Calculated properties

La2RuN3 in C2/c was studied in r2SCAN+rVV10, where its formation energy per atom equals -1.08 eV atom⁻¹. Experimentally, TlBaVO4 (Pnma) has a volume of 17.25 Å³/atom (diffraction). TlBaVO<sub>4</sub> in Pnma was studied in r2SCAN meta-GGA, where its volume per atom equals 17.4 Å³ per atom. Cd2Al2Te5 in P-3m1 was studied in r2SCAN+D4, where its formation energy per atom equals -0.45 eV atom⁻¹. ScZr<sub>2</sub>C<sub>3</sub> in C2/m was studied in r2SCAN meta-GGA, where its bulk modulus B equals 147 GPa.